DFT results

At the rev-vdW-DF2 level, K3GaAs2 (Ibam) shows a computed energy gap of 0.48 eV. According to HSE, Ca2ZnAs2 (Cmc21) has a computed energy gap of 1.59 eV. At the r²SCAN level, FeTi2N3 (P-3m1) shows a computed energy gap of 0.00 eV. According to r²SCAN+U, NaHf2VF11 (C2/m) has a computed energy gap of 2.93 eV. At the HSE level, LiCoN (P21/c) shows a computed energy gap of 1.34 eV. According to GGA-PBE, Hf4V2O11 (C2/m) has a computed energy gap of 0.00 eV. According to HSE06+D3, Cu2Hg2Se2IBr (P21) has a computed energy gap of 1.81 eV. At the DD-RSH-CAM with spin-orbit coupling level, Hg2CdS3 (C2) shows a computed energy gap of 2.58 eV. According to r²SCAN, cubic double perovskite Ba2ScTaO6 has a computed energy gap of 3.62 eV. Experimentally, it has a band gap of 4.66 eV (powder, diffuse reflectance). According to HSE, KAlP2S6 (Fdd2) has a computed energy gap of 3.66 eV. At the r²SCAN+rVV10 level, Cs2AgIrCl6 (Fm-3m) shows a computed energy gap of 1.05 eV. According to HSE, SrCaCu2P2 (P63/mmc) has a computed energy gap of 0.00 eV. According to TASK, Li3AgO2 (Iba2) has a computed energy gap of 2.24 eV. According to r²SCAN+rVV10, Ir3TeBr7 (Cm) has a computed energy gap of 1.14 eV. At the HSE level, Th3Ni3Bi4 (I-43d) shows a computed energy gap of 1.00 eV. According to HSE, BaSi3P4S (I212121) has a computed energy gap of 0.80 eV. At the r²SCAN level, Cs3Rb2(SCN)5 (P1) shows a computed energy gap of 4.52 eV. According to r²SCAN, Ti3Ru4Sn4 (R-3m) has a computed energy gap of 0.00 eV. According to HSE, BeCo2O4 (Fd-3m) has a computed energy gap of 4.07 eV. According to r²SCAN, CuCN (R3m) has a computed energy gap of 1.59 eV. According to HSE, NaSr4N2I3 (R-3m) has a computed energy gap of 2.70 eV. At the r²SCAN+U level, Ca3Co5O10 (P1) shows a computed energy gap of 1.61 eV. According to HSE, TlPbI3 (Cmcm) has a computed energy gap of 2.76 eV. As measured, it has a band gap of 2.25 eV (single crystal). According to r²SCAN+rVV10, HgBr2 (C2/m) has a computed energy gap of 2.40 eV. Measurements on HgBr2 (Cmc21) find a band gap of 3.3 eV.